Computed values

TASK predicts that Pd2Se3 in Cmcm has a lowest photon energy hν with α ≥ 10 μm⁻¹ of 1.415 eV, a reflectance R at λ = 589 nm of 40.98 %, a refractive index n (λ = 589 nm) of 3.770, an extinction coefficient at 589 nm of 1.672, a refractive index n (λ = 193 nm) of 1.655 and an extinction coefficient at 193 nm of 1.401.
rMS-RPBEl predicts that Ta3TiMn8In4 in Pm-3m (remark: doubtful) has a density of states N(E) averaged over approximately EF ± 0.4 eV of 0.716 states/eV per atom, a spin polarization near EF of -4.03 % and a highest spin moment of any atom of 2.776 μ_B.
LDA gives AuBiTe in C2/c (remark: doubtful: it relaxed to a cell whose proportions differ from the given one's by over 8%) a volume per atom of 26.6 Å³/atom.
vdW-DF2 gives Ni3GeSe4 in Pc (remark: doubtful: it includes the strain energy of another functional's geometry) a total energy with respect to the I-42m-ordered phase of 21.80 meV/atom.
PBEsol gives SnSeTe in I212121 (remark: doubtful: it relaxed to a cell whose proportions differ from the given one's by over 8%) a volume per atom of 33.4 Å³/atom.
r²SCAN+D3(BJ) gives Nb2Pt2S7Te in Pm a ρ of 6.061 g/cc, a mean nearest-neighbor separation of 2.443 Å, an a-axis lattice constant of 6.079 Å, a lattice constant b of 3.470 Å, a lattice constant c of 12.23 Å and a β angle of the conventional unit cell of 99.77 °.
MACE-MPA-0 (machine-learned potential) gives NaLiZnO2 in P3m1 a volume per atom of 11.3 Å³/atom.
PET-OMat-S (machine-learned potential) gives NbAu3Zn2 in P4/mmm a volume per atom of 16.7 Å³/atom.
SevenNet-0 (machine-learned potential) predicts that HfAl2Ga6 in P6/mmm has an E_f of -0.09 eV atom⁻¹.
HSE03 predicts that CaAg2S2 in P-3m1 (at 10 GPa) has an electron effective mass m* of 0.22 m_e.
r²SCAN+rVV10 gives AlB5N3Sb3 in Amm2 an E_f of 0.24 eV atom⁻¹.
vdW-DF-C09 predicts that AsO2 in Pmna (at 3 GPa) has a calculated bandgap energy of 0.00 eV.
BEEF-vdW gives In2CN2O2 in P63/mmc an electron effective mass m* of 0.40 m_e.
HSE06 gives MgYCu2 in P63/mmc a density of states N(E) averaged over approximately EF ± 0.2 eV of 0.566 states/eV per atom.
PET-OMAD-S (machine-learned potential) gives NiAs-type zirconium monotelluride a Debye temperature from elastic constants of 328.7 K.
PBEsol predicts that ZnRuPd6 in P4/mmm has a net magnetic moment μ of 0.20 Bohr magnetons per atom.
PBEsol predicts that Pb4SnS3Se2 in I4/mmm (-2% uniaxial strain along [110]) has an energy difference ΔE with respect to the unstrained lattice of 5.190 meV/atom and a longitudinal stress in uniaxial tension (+) or compression (−) of -3.213 GPa.
r²SCAN predicts that RbInAsH in P63mc has a volume per atom of 26.5 Å³/atom.
rev-vdW-DF2 gives YNiPb in P63/mmc a volume per atom of 21.1 Å³/atom.
r²SCAN predicts that Rh6CoNiAl8 in I4/mmm has an a-axis lattice constant of 4.185 Å, a lattice constant c of 23.39 Å, a ρ of 7.708 g/cc, a mean nearest-neighbor separation of 2.538 Å, a minimum distance from Ni to its nearest neighbors of 2.491 Å and a distance from nickel to the furthest atom in its first coordination sphere of 2.491 Å.
HSE06 predicts that SrAu3Sn in P4/nmm has a density of states N(E) averaged over approximately EF ± 0.2 eV of 0.391 states/eV per atom.
PBEsol gives scheelite lutetium orthoniobate (+2.4% biaxial strain in the (001) plane) a volume per atom of 12.1 Å³/atom.
PBEsol predicts that vacancy-ordered double perovskite cesium hexaiodoplatinate(IV) (+1.5% biaxial strain in the (111) plane) has a volume per atom of 40.8 Å³/atom. In the lab, unstrained Cs2PtI6 (Fm-3m) shows a volume of 38.59 Å³/atom (diffraction).
WC predicts that Ru2Ag2Co in R3m (spins parallel) has a density of states N(E) averaged over approximately EF ± 0.4 eV of 0.936 states/eV per atom, a spin polarization near EF of -19.49 % and a highest spin moment of any atom of 1.638 μ_B.